Computed values

Ga2Al3P5 (gallium aluminum phosphide) [Cm], [100] axis strained uniaxially by +1.5% / rSCAN / volume per atom: 20.7 Å3/atom
Au2AgSn4 intermetallic [R-3m] / HSE03+SOC / volume per atom: 24.0 Å3/atom
TiSe [Pnma], -1.6% uniaxial strain along [001] / r²SCAN / volume per atom: 17.4 Å3/atom; vs measured: unstrained TiSe (Pnma): volume 17.56 Å³/atom (diffraction)
ZnN6 (zinc nitride) [C2], (001)-plane biaxial strain: -3% / HSE06 / volume per atom: 14.4 Å3/atom
Ru2AgNiAl4 intermetallic [P4mm] / HSE06 / volume per atom: 13.6 Å3/atom
Ni5Pt3 [I-4m2] / EAM (force field) / volume per atom: 12.0 Å3/atom
Pd3In2Sn3 intermetallic [R-3m], pressure: 10 GPa / r²SCAN / volume per atom: 18.6 Å3/atom
BaMn2O8 (barium manganese oxide) [P-3m1] / rVV10 / volume per atom: 16.5 Å3/atom